{"formula": "ZrMo3Fe3Sn6", "sg": "Cmm2", "xc": "DFT (PBE)", "mean atomic volume [Å3/atom]": 18.5}
{"formula": "VFe2Al", "sg": "Fm-3m", "xc": "MACE-MPA-0 (machine-learned potential)", "mean atomic volume [Å3/atom]": 11.7}
{"formula": "HfZrNbN3", "sg": "Imm2, No. 44", "case": "(001) in-plane biaxial strain of +0.8%", "xc": "PET-OMAD-S (machine-learned potential)", "mean atomic volume [Å3/atom]": 11.3}
{"formula": "B2 RuAl", "sg": "Pm-3m, No. 221", "xc": "DFT (PBE)", "mean atomic volume [Å3/atom]": 13.5, "lab value": "volume 13.39 Å³/atom (diffraction)"}
{"formula": "CdSnAs2", "sg": "P-4m2, No. 115", "xc": "PBE+D3(BJ)", "mean atomic volume [Å3/atom]": 28.6}
{"formula": "PtNi4Si10", "sg": "R-3m, No. 166", "xc": "revPBE", "mean atomic volume [Å3/atom]": 14.4}
{"formula": "Bi", "sg": "P4/nmm, No. 129", "case": "P = 3 GPa", "xc": "r2SCAN meta-GGA", "mean atomic volume [Å3/atom]": 32.7, "lab value": "Bi (R-3m) at ambient pressure: volume 35.39 Å³/atom (diffraction)"}
{"formula": "GeSi2O6", "sg": "C222, No. 21", "case": "+0.5% [001] uniaxial strain", "xc": "PET-OMat-S (machine-learned potential)", "mean atomic volume [Å3/atom]": 14.9}
{"formula": "Ga6AlSb7", "sg": "Imm2, No. 44", "xc": "DFT (PBEsol)", "mean atomic volume [Å3/atom]": 28.7}
{"formula": "laffittite (AgHgAsS3)", "xc": "DFT (PBEsol)", "mean atomic volume [Å3/atom]": 21.5, "lab value": "volume 21.86 Å³/atom (diffraction)"}
{"formula": "Zr2Ti4NbN7", "sg": "R-3m", "case": "at 6 GPa", "xc": "DFT-LDA", "mean atomic volume [Å3/atom]": 9.8}
{"formula": "CoPtPdZn", "sg": "Pmm2, No. 25", "case": "(100) in-plane biaxial strain of +2%", "xc": "SevenNet-l3i5 (machine-learned potential)", "mean atomic volume [Å3/atom]": 14.6}
{"formula": "MoSi4C5", "sg": "P3m1", "xc": "PET-OMAD-S (machine-learned potential)", "mean atomic volume [Å3/atom]": 10.8}
{"formula": "C14 Laves phase TiFe2", "sg": "P6_3/mmc, No. 194", "case": "+2.4% [0001] uniaxial strain", "xc": "DFT (PBE)", "remark": "doubtful", "mean atomic volume [Å3/atom]": 12.9, "lab value": "unstrained TiFe2 (P63/mmc): volume 13.00 Å³/atom (diffraction)"}
{"formula": "TiNbS4", "sg": "Cmmm, No. 65", "xc": "MACE-MPA-0 (machine-learned potential)", "mean atomic volume [Å3/atom]": 20.1}
{"formula": "CrPtAs", "sg": "P-62m, No. 189", "xc": "SevenNet-0 (machine-learned potential)", "mean atomic volume [Å3/atom]": 16.7}
{"formula": "La2YLuO6", "sg": "Pm, No. 6", "xc": "PET-OMat-S (machine-learned potential)", "mean atomic volume [Å3/atom]": 14.9}
{"formula": "Mg2CrMoO8", "sg": "Amm2, No. 38", "xc": "DFT (PBEsol)", "mean atomic volume [Å3/atom]": 12.6}
{"formula": "Hf3W3C5", "sg": "Cm, No. 8", "case": "(001) in-plane biaxial strain of +0.5%", "xc": "PET-OMat-S (machine-learned potential)", "mean atomic volume [Å3/atom]": 12.4}
{"formula": "NbGe2", "sg": "I4/mmm, No. 139", "case": "atoms initially in the MoSi2-type arrangement", "xc": "DFT (PBE)", "mean atomic volume [Å3/atom]": 16.5}
{"formula": "TiO2 (anatase)", "case": "(001) in-plane biaxial strain of +2.4%", "xc": "DFT (PBE)", "mean atomic volume [Å3/atom]": 11.9, "lab value": "unstrained TiO2 (I41/amd): volume 11.37 Å³/atom (298 K, diffraction)"}
{"formula": "GaBAsSb", "sg": "Pmm2", "case": "+3% uniaxial strain along [100]", "xc": "DFT (PBE)", "mean atomic volume [Å3/atom]": 21.5}
{"formula": "Pb6TeS2Se3", "sg": "Cm, No. 8", "xc": "DFT (PBEsol)", "mean atomic volume [Å3/atom]": 29.3}
{"formula": "L12 Pt3Ga", "case": "-0.75% [111] uniaxial strain", "xc": "PET-OMat-S (machine-learned potential)", "mean atomic volume [Å3/atom]": 15.2, "lab value": "unstrained Pt3Ga (P4/mbm): volume 14.76 Å³/atom (diffraction)"}
{"formula": "ZrSi2O6", "sg": "C222, No. 21", "case": "P = 1.5 GPa", "xc": "PET-OMat-S+D3(BJ) (machine-learned potential)", "mean atomic volume [Å3/atom]": 16.9}
{"formula": "MnCoPd3Pt3", "sg": "Pmm2, No. 25", "xc": "MACE-MPA-0 (machine-learned potential)", "mean atomic volume [Å3/atom]": 15.0}
{"formula": "ZnRuP2", "sg": "R3m", "xc": "DFT (PBE)", "mean atomic volume [Å3/atom]": 19.2}
{"formula": "TaTiNb2Cu4", "sg": "P4mm, No. 99", "case": "P = 4 GPa", "xc": "r2SCAN meta-GGA", "mean atomic volume [Å3/atom]": 14.5}
{"formula": "CoNiGeSi", "sg": "Pmc2_1, No. 26", "case": "-2% [001] uniaxial strain", "xc": "PET-MAD-S 1.6 (machine-learned potential)", "mean atomic volume [Å3/atom]": 12.3}
{"formula": "W3Mo2N5", "sg": "P-6m2, No. 187", "case": "-0.8% [11-20] uniaxial strain", "xc": "PET-MAD-S 1.6 (machine-learned potential)", "mean atomic volume [Å3/atom]": 10.1}
{"formula": "SiGe3O8", "sg": "C2, No. 5", "case": "(010) in-plane biaxial strain of -2.4%", "xc": "PET-MAD-S 1.6 (machine-learned potential)", "mean atomic volume [Å3/atom]": 14.0}
{"formula": "phi-AgIn2", "case": "(001) in-plane biaxial strain of +1.6%", "xc": "PET-OMAD-S (machine-learned potential)", "mean atomic volume [Å3/atom]": 22.1, "lab value": "unstrained AgIn2 (I4/mcm): volume 22.17 Å³/atom (diffraction)"}